Calculated properties

RhCd<sub>2</sub>Zn<sub>3</sub> (No. 123) was studied in DFT-r2SCAN, where its lattice constant a equals 3.187 Å, its lattice constant c equals 9.560 Å, its density equals 8.958 g/cm³, its mean distance to the nearest neighbour equals 2.716 Å and its mean distance from Cd to its 14 nearest neighbours equals 3.006 Å.
Within DFT-r2SCAN, Cs<sub>2</sub>CaCd<sub>2</sub>Te<sub>4</sub> (No. 12) is found to have a lowest optical phonon at the zone centre (negative if imaginary) of 40.28 cm⁻¹, a mean electronic relative permittivity of 5.298 and a long-wavelength refractive index (mean over directions) of 2.302.
Within DSH, AgZn<sub>3</sub>InS<sub>5</sub> (No. 1) (external pressure of 3 GPa) is found to have a calculated band gap of 3.09 eV.
Within AM05, Ca2AlTaO6 (Fm-3m) is found to have a hole mass (harmonic mean over directions) of 1.125 m_e.
MnNiGa (I4mm) was studied in DFT-r2SCAN (remark: doubtful), where its bulk modulus equals 123 GPa. Experiment gives MnNiGa (hexagonal, low-pressure, P63/mmc) a bulk modulus of 93.7 GPa (300 K, synchrotron powder XRD in diamond anvil cell).
MnPt<sub>3</sub> (No. 221) (with the lattice vectors of MnFe<sub>3</sub>) was studied in DFT-HSE06, where its density of states within about 0.2 eV of the Fermi level equals 0.419 states/eV per atom, its spin polarisation near the Fermi level equals 21.94 % and its largest spin moment on one atom equals 4.195 μB. In the lab, unstrained MnPt3 (Cu3Au type, Pm-3m) shows an ordered moment of 3.64 μB (for Mn).
Ba<sub>2</sub>CaWO<sub>6</sub> (No. 12) was studied in DD-r2SCANH, where its calculated smallest direct gap equals 5.292 eV. In the lab, Ba2CaWO6 (I4/m) shows a band gap of 3.6 eV (powder, diffuse reflectance).
LuScIn<sub>2</sub>N<sub>4</sub> (No. 65) was studied in DFT-PBEsol (remark: without LO-TO splitting), where its highest zone-center phonon equals 581 cm⁻¹.
Within DFT-PBEsol, Zn<sub>4</sub>S<sub>3</sub>O (No. 215) (remark: doubtful) is found to have a mean lattice thermal conductivity at 300 K of 21.09 W/(m K) and a mean lattice thermal conductivity at 300 K with a single isotope of each element of 22.33 W/(m K).
ordered In<sub>0.75</sub>Ga<sub>0.25</sub>As (No. 115) (biaxially strained by -0.75% in the (110) plane) was studied in PET-OMAD-S (machine-learned potential) (remark: without LO-TO splitting), where its highest zone-center phonon equals 237 cm⁻¹.
Within PET-MAD-S 1.6 (machine-learned potential), YInW<sub>2</sub>O<sub>8</sub> (No. 164) is found to have a shear modulus (Hill average) of 12.50 GPa, a Young's modulus (Hill average) of 33.69 GPa, an elastic constant C11 of 66.44 GPa, an elastic constant C12 of 34.55 GPa, an elastic constant C13 of 22.28 GPa and an elastic constant C33 of 47.93 GPa.
WSO<sub>2</sub> (No. 65) was studied in r2SCAN+SOC, where its density of states within about 0.4 eV of the Fermi level equals 0.259 states/eV per atom.
Within TPSS, Ga<sub>3</sub>Al<sub>4</sub>P<sub>7</sub> (No. 119) is found to have a calculated band gap of 1.63 eV.
Within DFT-r2SCAN, LuSc<sub>2</sub>InGaN<sub>5</sub> (No. 44) (remark: doubtful: the cell and its end members may not have kept one structure) is found to have an energy of mixing from Sc3InGaN5 and Lu3InGaN5 in the Imm2 structure of 15.64 meV/atom.
K<sub>2</sub>PbGeBr<sub>6</sub> (No. 146) (external pressure of 3 GPa) was studied in DFT-PBEsol, where its lowest optical phonon at the zone centre (negative if imaginary) equals 26.37 cm⁻¹, its mean electronic relative permittivity equals 5.377 and its long-wavelength refractive index (mean over directions) equals 2.319.
Within r2SCAN+D3(BJ)-ATM, SrGeSeO<sub>6</sub> (No. 149) is found to have a static dielectric constant of 9.5.
Within DFT-HSE06, α-Rh<sub>2</sub>As is found to have a lowest optical phonon at the zone centre (negative if imaginary) of 237.7 cm⁻¹.
Within DFT-r2SCAN, ordered Sn<sub>0.25</sub>Ge<sub>0.75</sub> (No. 115) (biaxially strained by -0.5% in the (001) plane) is found to have a strain normal to the (001) plane of 0.373 %.
Within DFT-r2SCAN, SrRu<sub>2</sub>O<sub>6</sub> (No. 162) is found to have a lattice constant a of 5.258 Å, a lattice constant c of 5.107 Å, a density of 5.239 g/cm³, a mean distance to the nearest neighbour of 1.996 Å and a mean distance from Ru to its 6 nearest neighbours of 1.929 Å. Experiment gives it a = 5.204, c = 5.234 Å (295 K, X-ray powder diffraction).
Within DFT-r2SCAN, Sr2Ni2Si5Ge (Amm2) is found to have a mean distance from Ge to its 4 nearest neighbours of 2.589 Å.
Within SCAN, LaPbSbO6 (P312) (+1% biaxial strain in the (11-20) plane) is found to have a volume of 15.0 Å³ per atom.
Within DFT-r2SCAN, MgAg<sub>2</sub>SnS<sub>4</sub> (No. 82) is found to have an elastic constant C13 of 51.34 GPa, an elastic constant C33 of 67.99 GPa, an elastic constant C44 of 20.48 GPa, a Poisson's ratio (Hill average) of 0.380, a longitudinal speed of sound in a polycrystal of 4.265 km/s and a transverse speed of sound in a polycrystal of 1.877 km/s.
NaLi<sub>2</sub>SeCl (No. 107) was studied in vdW-DF2 (remark: doubtful: the cell is unstable against strain in DFT), where its elastic constant C11 equals 51.48 GPa, its elastic constant C12 equals 3.52 GPa, its elastic constant C13 equals 5.22 GPa, its elastic constant C33 equals 25.12 GPa and its elastic constant C44 equals -8.38 GPa.
Within revM11, WCl6 (R-3) is found to have a calculated smallest direct gap of 7.847 eV.
TiTa<sub>2</sub>NbC<sub>4</sub> (No. 25) was studied in DFT-PBEsol, where its lowest optical phonon at the zone centre (negative if imaginary) equals 120.8 cm⁻¹, its electron-phonon coupling constant λ equals 0.611 and its electrons' mean free path at 300 K equals 5.329 nm.
Li<sub>2</sub>SnF<sub>6</sub> (No. 162) was studied in TM, where its formation energy equals -2.86 eV per atom.
Within AM05, Ag<sub>3</sub>InGa<sub>2</sub>Te<sub>6</sub> (No. 5) (remark: doubtful: it includes the strain energy of another functional's geometry) is found to have a formation energy of -0.23 eV per atom.
Cu<sub>2</sub>ZnSnS<sub>4</sub> (No. 82) (biaxially strained by +2.4% in the (001) plane) was studied in DFT-r2SCAN (remark: without LO-TO splitting), where its highest zone-center phonon equals 333 cm⁻¹. Experimentally, unstrained Cu2ZnSnS4 (I-4) has a highest zone-centre phonon of 352 cm⁻¹ (single crystal, polarised Raman scattering).
Within DFT-PBEsol, Y2AuCu3 (P4mm) is found to have a phonon-limited resistivity at 300 K of 19.8 μΩ cm.
Within DFT-HSE06, Sr3GeO (Imma) is found to have a volume of 25.8 Å³ per atom. When Sr3GeO (Pnma) is measured, the volume is 25.73 Å³/atom (diffraction).
Within r2SCAN+D3(BJ), AlB2-type ScB<sub>2</sub> is found to have a resistivity times mean free path, ρλ (along c) of 12.01 10⁻¹⁶ Ω m².
MgCd2S2Se (Imm2) (at 3 GPa) was studied in DFT-HSE06, where its lattice constant a equals 4.111 Å, its lattice constant b equals 4.121 Å, its lattice constant c equals 17.33 Å, its density equals 4.437 g/cm³, its mean distance to the nearest neighbour equals 2.485 Å and its shortest distance from Cd to its first shell of neighbours equals 2.511 Å.